Calculated properties

Calculations on rutile-type PdF₂ with a learned potential, on slabs that it relaxed and DFT didn't yield a mean surface energy γ of the equilibrium morphology (slabs relaxed by ML force field, not by DFT) of 0.63 J/m2, a relative area of the predominant {hkl} family on the equilibrium crystal shape (ECS), from MLIP-optimized slabs without DFT reoptimization of 42 %, a flatness of the equilibrium crystal shape from slabs relaxed with a machine-learning potential rather than DFT of 1, an elongation of the Wulff construction from slabs optimized with a machine learning interatomic potential but not with DFT of 1.04 and a sphericity of the equilibrium crystal shape from slabs relaxed with a machine-learning potential rather than DFT of 0.94.
Calculations on CsErSiS₄ [P2₁2₁2₁, no. 19] with DFT-HSE06 (remark: 4f levels left out) yield a theoretical smallest direct gap of 4.00 eV.
With DFT-r2SCAN, we obtain for a (112̄0)-oriented DyNiIn surface [P6̄2m, no. 189] (spin-unpolarized) a γ_surf of 1.4 J/m2.
With VASP (PBEsol with hybrid band edges), we obtain for BP with 40% BAs, doped with 10^17.65 cm⁻³ Si, grown at 900 °C with anion share 0 and 10^−3 bar of hydrogen, annealed at 575 °C a decimal logarithm of the hole number density per cubic centimetre of 17.51, a log₁₀(solubility/cm⁻³) of 18.67 and a dopant chemical potential relative to saturation of -0.454 eV.
With r2SCAN+rVV10, we obtain for SiO2 [P3121] a mean atomic volume of 12 Å^3/atom. In experiments on SiO2 (P3121), the volume is 12.58 Å³/atom (diffraction).
Calculations on SnS, doped with 10^18.7 cm⁻³ Na, grown at 370 °C with anion share 1 and 10^0 bar of hydrogen, annealed at 250 °C with HSE (33% exact exchange) (remark: hydrogen from H2 or its compound with the anion, whichever gives it the lower chemical potential) yield an acceptor energy level of 0.00140 eV.
With DFT-r2SCAN, we obtain for Si: silicon with 2 C and 2 O added, structure b14e8a a total energy change from the initial state of -0.16 eV.
With DFT-r2SCAN, we obtain for the (0001) surface of K2Pd3As [P63/mmc] (another cut) a γ_surf of 0.3 J/m2.
With DFT-r2SCAN, we obtain for Th₂CN [R3̄m, no. 166] a net spin moment of 0.0 μ_B/atom.
With DFT-PBEsol, we obtain for Cr3Si-type Mo₃Sn a theoretical electronic band gap of 0.0 eV.
With DFT-r2SCAN, we obtain for InAlO3 [Pnma] a mean atomic volume of 10 Å^3/atom.
With DFT-r2SCAN, we obtain for ZrBeBi [Cmcm, no. 63] a net spin moment of 0.0 μ_B/atom.
Calculations on GeO2, doped with 10^15 cm⁻³ Al, grown at 1200 °C with anion share 0.9 and 10^0 bar of hydrogen, annealed at 1000 °C with VASP (PBEsol) (remark: hydrogen from H2 or its compound with the anion, whichever gives it the lower chemical potential) yield an acceptor energy level of 0.112 eV.
Calculations on La₂Ac [P6/mmm, no. 191] with DFT-PBE yield a density of 7.07 g/cm3, a formation energy ΔEcp relative to the most competing phases of 19 meV atom⁻¹, a crystal binding energy relative to isolated atoms of 4.03 eV atom⁻¹ and a density of states at the Fermi energy of 1.60 per eV per atom.
With r2SCAN+rVV10, we obtain for the (001) surface of CaThIr [Pnma] a γ_surf of 1.0 J/m2.
Calculations on K₂MgO₂ [Ibam, no. 72] with a hybrid's calculation of manganese's light (HSE06 ΔSCF on r2SCAN+U's structure, scaled to measurement) yield a photon energy of Mn(II) emission of 1.94 eV.
Calculations on AgCuZnCl₄ [I4̄, no. 82] with DFT-HSE06 yield a theoretical smallest direct gap of 3.05 eV.
With DFT-r2SCAN, we obtain for Cs₂MgF₄ [I4/mmm, no. 139] a mean atomic volume of 18 Å^3/atom.
Calculations on TlIF₄ [P4/m, no. 83] with r2SCAN, averaged at 300 K yield an average effective mass of holes of 1.64 m_0.
Calculations on Th₇Ni₃ [P6₃mc, no. 186] with DFT-PBE yield a density of 11.45 g/cm3, a formation energy ΔEcp relative to the most competing phases of -19 meV atom⁻¹, a crystal binding energy relative to isolated atoms of 6.11 eV atom⁻¹ and a density of states at the Fermi energy of 1.21 per eV per atom.
Calculations on CaTm₄Pd₂Pb [I4/mcm, no. 140] with DFT-r2SCAN yield a mean atomic volume of 25 Å^3/atom.
Calculations on the (001) surface of Mg2Au [Pnma] with DFT-r2SCAN yield a γ_surf of 1.0 J/m2.
Calculations on Tl₃SbO₃ [P3̄, no. 147] with DFT-HSE06 yield a theoretical electronic band gap of 1.5 eV.
With DFT-r2SCAN, we obtain for HgTiTe₂ [P6₃/mmc, no. 194] a mean atomic volume of 30 Å^3/atom.
Calculations on a (111)-oriented CrB-type WB surface with DFT-r2SCAN yield a γ_surf of 2.3 J/m2.
Calculations on the (10-14) surface of Li2La3Rh7 [R-3m] with DFT-r2SCAN yield an E_vac − EF of 3.0 eV.
With DFT-r2SCAN, we obtain for a (202̄1)-oriented ScRhP surface [P6̄2m, no. 189] a γ_surf of 1.5 J/m2.
With VASP (PBEsol with hybrid band edges), we obtain for BAs doped to 10^18.78 cm⁻³ with beryllium, grown at 900 °C in 10^−1 bar of hydrogen with the anion chemical potential a fraction 0.5 of the way from the anion-poor to the anion-rich limit, and subsequently annealed at 700 °C (remark: in holes, at the solubility limit) a log10 of the doping limit in cm⁻³ of 19.22.
With DFT-r2SCAN, we obtain for NpO3 [I4/mcm] a density of 6.60 g/cm3 and a crystal binding energy relative to isolated atoms of 6.19 eV atom⁻¹.
With VASP (PBE), we obtain for P/CF₃-functionalized Si(111) (P:CF₃ = 2:1, ε = +3%) (remark: counted from the hydrogen-terminated face) a surface stress change of 2.71 N/m.
With PBE perturbation theory for the electronic part and Born charges, with r2SCAN-D4 force constants, we obtain for SiO₂ (ATO framework) with 6 CH₂ linkages a relative static permittivity εr(0) of 3.72.
With Quantum ESPRESSO (PBE, equivalent core), we obtain for the H₃C–Si(μ-CH₂)Si–CH₃ dimer structure strained by +0.5% a ΔEB(Si 2p) of the right atom of 0.49 eV.